Calculated properties

Sc3Ga2AlN6 (Cm), +1.6% biaxial strain in the (100) plane, other dimensions held by PBEsol0 → theoretical electronic band gap 3.99 eV
intermetallic CoPdNi (#156) by PBE → theoretical electronic band gap 0.00 eV
intermetallic TiMoRu₃Ir₃ (#99), cell parameters taken from TiMoRu₃Ni₃ by WC → theoretical electronic band gap 0.00 eV
ordered Hf₀.₇₅Zr₀.₂₅O₂ (#115) by GW (G0W0@PBE) → theoretical electronic band gap 6.06 eV
copper aluminum oxide (CuAlO₂) (#156) by PBE+U+D3(BJ) → theoretical electronic band gap 0.00 eV
GeBr4 (P-43m), +1.5% biaxial strain in the (001) plane by rev-vdW-DF2 → theoretical electronic band gap 1.95 eV
ordered W₀.₅Mo₀.₅Se₁.₅Te₀.₅ (#156), under uniaxial strain of -1.5% in the [11̄00] direction by HSE06@PBE → theoretical electronic band gap 0.96 eV
lanthanum niobium carbide (LaNbC₂) (#123) by PBE → theoretical electronic band gap 0.00 eV
Sn₃Ge₄SeTe₆ (#8), -2% equibiaxial strain in (001) by HSE06 → theoretical electronic band gap 0.31 eV
hexagonal diamond Si (P63/mmc), +3.6% biaxial strain in the (0001) plane, other dimensions held by HSE06 → theoretical electronic band gap 0.98 eV [experiment: unstrained Si (4-layer polytype, P63/mmc): band gap = 1.2 eV (optical transmission)]
ordered Ge₁.₅Si₁.₅N₄ (#5), -1.2% equibiaxial strain in (010) by PBEsol → theoretical electronic band gap 2.79 eV
ordered Hf₀.₂₅Zr₀.₇₅O₂ (#111) by TASK → theoretical electronic band gap 5.33 eV
BiLi₂AsF₁₂ (#2) by HSE06@PBE → theoretical electronic band gap 4.95 eV
SiC (#166), under uniaxial strain of -1.6% in the [112̄0] direction by HSE06@PBE → theoretical electronic band gap 1.04 eV [experiment: unstrained SiC (α, P63mc): band gap = 2.99 eV (300 K, indirect)]
ZrMoN2 (P3m1), +1.12% shear strain between [0001] and [1-100] by PBEsol → theoretical electronic band gap 0.00 eV
intermetallic NiAlCo (#156), cell parameters taken from NiIrCo by PBEsol → theoretical electronic band gap 0.00 eV
PbGe2SiSe5 (Cm) by PBE0@PBE → theoretical electronic band gap 1.08 eV
tantalum vanadium hydride (TaVH) (#8), -3% equibiaxial strain in (001) by r2SCAN → theoretical electronic band gap 0.00 eV
Al2B2N3Sb (Amm2), at 4 GPa by PBEsol → theoretical electronic band gap 0.00 eV
PbMg₄P₂Sb₂ (#123) by r2SCAN → theoretical electronic band gap 0.00 eV
orthorhombic tridymite (SiO₂) (#20) by mBJ → theoretical electronic band gap 8.72 eV [experiment: SiO2 (quartz, P3121): band gap = 9.0 eV (approximate)]
manganese bismuth sulfide (MnBi₂S₄) (#166) by LAK → theoretical electronic band gap 1.68 eV
MnGaTe2I (P2/m) by PBE+U → theoretical electronic band gap 0.00 eV
vanadium molybdenum germanide (VMoGe₄) (#11), -3% strain along [100], no Poisson relaxation by PBEsol → theoretical electronic band gap 0.00 eV